Calculated properties

DFT-r2SCAN gives silver aluminum oxide (#123) (remark: doubtful) a density of states within about 0.2 eV of the Fermi level of 0.076 states/eV per atom.

MACE-MPA-0 (machine-learned potential) predicts that In3GaTe4 (I-42m) has a volume of 32.7 Å³ per atom.

DFT-r2SCAN gives Rb2Pd3Se4 (#70) (uniaxial [010] strain of -0.5%) a lattice constant a of 6.422 Å, a lattice constant b of 11.11 Å, a lattice constant c of 27.62 Å, a density of 5.434 g/cm³, a mean distance to the nearest neighbour of 2.737 Å and a shortest distance from Pd to its first shell of neighbours of 2.467 Å. Experiment gives Rb2Pd3Se4 (Fddd) a = 6.353, b = 11.076, c = 27.092 Å (powder X-ray diffraction, on the paper's own axes).

DFT-PBE gives In3Ag5O4 (#12) a lattice constant a of 11.71 Å, a lattice constant b of 7.576 Å, a lattice constant c of 6.421 Å, a density of 6.439 g/cm³, a mean distance to the nearest neighbour of 2.139 Å and a β of the conventional cell of 120.9 °.